DFT results

We ran DFT-LDA on ordered Sn₂.₅Ge₀.₅C₂ (I-4) and found that its atomic volume is 17.2 Å³ per atom.
When GaY₂Sc₃N₆ (P-6m2) is calculated with r2SCAN meta-GGA, the atomic volume is 14.4 Å³ per atom.
When SrPb₂BaO₄ (P4/mmm) is calculated with SevenNet-l3i5 (machine-learned potential), the ΔEf is -1.76 eV atom⁻¹.
When CdGaAlSSe3 (P1) is calculated with HSE12, the atomic volume is 25.4 Å³ per atom.
When Zn₂Pb₃S₂Se₃ (R3m) is calculated with HSE06 hybrid DFT, the calculated energy gap is 1.20 eV.
We ran r2SCAN meta-GGA on CrB-type YSi (Cmcm) and found that its atomic volume is 21.7 Å³ per atom.
When Rb2KIrO6 (Fm-3m) is calculated with DFT (PBEsol), the calculated energy gap is 0.39 eV.
We ran PET-OMat-S (machine-learned potential) on RhNiMg₄ (Cmmm) (-2% biaxial strain in the (010) plane) (remark: without LO-TO splitting) and found that its highest phonon wavenumber at q = 0 (without LO–TO splitting) is 320 cm^-1.
When SnRbH₂ (C2) is calculated with HSE06 hybrid DFT, the atomic volume is 30.1 Å³ per atom.
We ran rev-vdW-DF2 on CuTa₅ (Cmmm) and found that its atomic volume is 17.1 Å³ per atom.
We ran DFT (PBEsol) on KNaPbHgCl6 (R3) and found that its aggregate shear-wave velocity VS is 1.246 km/s and its Debye temperature from elastic wave velocities is 137.4 K.
When Ta (Im-3m) (+1.2% uniaxial strain along [111]) is calculated with PET-OMat-S (machine-learned potential), the atomic volume is 18.3 Å³ per atom. When unstrained Ta (Im-3m) is measured, the volume is 18.06 Å³/atom (diffraction).